* HfWS3Se (P3m1), on the lattice of ReWS3Se: HSE calculated VBM–CBM gap 0.00 eV
* W4Mo3 (Fmm2, no. 42): PET-MAD-S 1.6 (machine-learned potential) heat of formation 0.00 eV per atom
* HfTiSi2O8 (I-4m2), +2.4% biaxial strain in the (001) plane: GW (G0W0@PBEsol) calculated minimum direct band gap 4.378 eV
* Na2LiSbO4 (P-6m2, no. 187), -1% isotropic strain within the (0001) plane: GGA-PBEsol (remark: without LO-TO splitting) top zone-centre optical mode 797 cm⁻¹
* HfGeO4 (P-4m2, no. 115), under an applied pressure of 8 GPa: GGA-PBE average volume per atom 10.4 A^3/atom [experiment: HfGeO4 (I41/a) at ambient pressure: volume = 10.34 Å³/atom (diffraction)]
* Hf2AgCd (P4mm, no. 99): PW91 heat of formation -0.12 eV per atom
* Hf3Ti2NbN6 (Amm2, no. 38): optB88-vdW average volume per atom 11.0 A^3/atom
* AgSe (F-43m): PET-MAD-S 1.6 (machine-learned potential) incompressibility 59 GPa
* Cd4Hg2SSe5 (P3m1, no. 156), +1.6% biaxial (11-20) strain at constant perpendicular cell length: PBE+D3(BJ) energy relative to the unstrained structure 4.258 meV/atom, mean in-plane stress (negative in compression) 1.652 GPa
* PdAs2 (I4/mmm, no. 139), +2.4% isotropic strain within the (001) plane: PBE+D3(BJ) average DOS within approximately ±0.2 eV of the Fermi level 0.405 states/eV per atom, mean Fermi speed 7.980 10⁵ m/s, energy relative to the unstrained structure 7.835 meV/atom, mean in-plane stress (negative in compression) 2.969 GPa
* GeSc2Te4, freestanding sheet: optB88-vdW heat of formation -0.90 eV per atom
* PaOBr3 (C2/m): rVV10 softest optical mode frequency at q = 0 (negative if unstable) 27.15 cm⁻¹